With HSE06, we obtain for tetragonal KCoO2 (P4/nmm, no. 129) (-1% (001) biaxial strain) (remark: not the ground state) a mean atomic volume of 14.3 A^3/atom. In the lab, unstrained KCoO2 (P4/nmm) shows a volume of 14.36 Å³/atom (diffraction).

Calculations on monoclinic indium antimonate (InSbO4) (P21/c, no. 14) with r2SCAN yield a static relative permittivity of 11.8.

With HSE06, we obtain for Ti2W (Cmcm) a heat of formation of 0.16 eV atom⁻¹.

Calculations on monoclinic ordered Sn0.5Ge0.3Si0.2 (Cm, no. 8) with PET-MAD-S 1.6 (machine-learned potential) yield a lowest optical phonon frequency at Γ (imaginary shown as negative) of 51.30 cm-1.

Calculations on tetragonal YRhSi (P4/nmm, no. 129) with LDA yield a mean atomic volume of 17.9 A^3/atom.

With PBEsol+DMFT, we obtain for RuPtCuAl3 (Amm2) a maximum dynamically screened moment of a d shell in the paramagnetic state of 0.125 Bohr magnetons, a maximum short-time (τ = 0) d-shell moment of 1.375 Bohr magnetons and a QP mass enhancement of 1.094.

With BEEF-vdW, we obtain for AgPO3 (C2/m) a me* of 0.41 m_e.

With PBEsol, we obtain for monoclinic Ba2N2Te (C2/m, no. 12) a DOS within ~0.2 eV of EF of 0.465 states/eV per atom, a Voigt–Reuss–Hill shear modulus of 21.22 GPa, a Young's modulus E in the Hill approximation of 54.35 GPa, a Poisson's ratio (Hill) of 0.280, a polycrystalline longitudinal sound velocity of 3.607 km/s and a polycrystalline shear wave velocity of 1.992 km/s.

With HISS, we obtain for FeZn3Te4 (P-42m) a mean atomic volume of 28.9 A^3/atom.

Calculations on rhombohedral gold(I) cyanide (AuCN) (R3m, no. 160) with rVV10 yield a mean atomic volume of 18.8 A^3/atom.

With PBEsol, we obtain for monoclinic Rb2PbI4 (C2/m, no. 12) a heat of formation of -1.29 eV atom⁻¹.

Calculations on NaAgGa2Te4 (I-4) with optB88-vdW yield a heat of formation of -0.39 eV atom⁻¹.